Calculated properties

Experimentally, LaCoO3 (Pm-3m) has a volume of 11.15 Å³/atom (diffraction). Calculations on LaCoO3 (Imma) with PET-OMat-S (machine-learned potential) yield an atomic volume of 11.5 Å3/atom.

Calculations on Ta2WRu (P4/mmm, No. 123) ([110] axis strained uniaxially by +1.5%) with PET-OMat-S (machine-learned potential) yield an atomic volume of 16.6 Å3/atom.

With PBEsol, we obtain for InYAlN3 (P2_1, No. 4) an atomic volume of 14.1 Å3/atom.

Calculations on ZrSiC2 (P63mc) (-1.5% uniaxial strain along [0001]) with r2SCAN yield an atomic volume of 13.2 Å3/atom.

Calculations on InAlS3 (R-3, No. 148) with SevenNet-0 (machine-learned potential) yield an atomic volume of 20.1 Å3/atom.

When NaYS2 (R-3m) is measured, the volume is 22.49 Å³/atom (302 K, diffraction). With r2SCAN, we obtain for NaYS2 (R-3m, No. 166) an atomic volume of 22.6 Å3/atom.

With PET-MAD-S 1.6+D3(BJ) (machine-learned potential), we obtain for Ga4TeSe2S (P3m1, No. 156) an atomic volume of 25.0 Å3/atom.

Calculations on InGa5N6 (P31m) (+1% biaxial strain in the (10-10) plane) with PBEsol yield an atomic volume of 12.1 Å3/atom.

With GFN1-xTB (tight binding), we obtain for InGa2As3 (P3m1) an atomic volume of 24.5 Å3/atom.

Calculations on MgZnSn2O6 (Pm, No. 6) ([010] axis strained uniaxially by +1%) with PET-OMAD-S (machine-learned potential) yield an atomic volume of 11.8 Å3/atom.

Calculations on Cd3Hg3S4Se2 (Cm, No. 8) ([100] axis strained uniaxially by -0.8%) with Stillinger-Weber (force field) yield an atomic volume of 25.8 Å3/atom.

Calculations on La2NCl3 (Ibam, No. 72) ((001)-plane biaxial strain: +0.5%) with PBEsol yield an atomic volume of 23.8 Å3/atom.

When Be (P63/mmc) is measured, the volume is 8.11 Å³/atom (diffraction). Calculations on Be (Im-3m) with PBEsol yield an atomic volume of 7.8 Å3/atom.

With PBE, we obtain for PbSi3C3Sn (P3m1, No. 156) an atomic volume of 16.4 Å3/atom.

With PBE, we obtain for In4S5Se (C2, No. 5) an atomic volume of 23.4 Å3/atom.

Calculations on TaSiC2 (P-4m2, No. 115) with RPBE yield an atomic volume of 12.8 Å3/atom.

Calculations on TaCrN2 (P4/mmm, No. 123) ((001)-plane biaxial strain: +3%) with SevenNet-l3i5 (machine-learned potential) yield an atomic volume of 10.4 Å3/atom.

When WN (P-6m2) is measured, the volume is 10.23 Å³/atom (diffraction). With PBE, we obtain for WN (I4/mmm, No. 139) an atomic volume of 12.3 Å3/atom.

With PET-OMAD-S (machine-learned potential), we obtain for Nb3Ta3PtAl (R3, No. 146) an atomic volume of 16.9 Å3/atom.

Calculations on Tl2SrPbI6 (C2/m, No. 12) ((001)-plane biaxial strain: -3%) with r2SCAN yield an atomic volume of 41.6 Å3/atom.

With PBEsol, we obtain for AgCu2Sb (F-43m, No. 216) (6 GPa) an atomic volume of 15.4 Å3/atom.

Calculations on SrZnOsO4 (I4mm, No. 107) (3 GPa) with PBEsol yield an atomic volume of 12.6 Å3/atom.

Calculations on SnSiGe2O8 (P-1, No. 2) ((001)-plane biaxial strain: +0.5%) with PBEsol yield an atomic volume of 10.0 Å3/atom.

With PBEsol, we obtain for MgCdSn2P4 (I-4, No. 82) ((001)-plane biaxial strain: +3%) an atomic volume of 25.5 Å3/atom.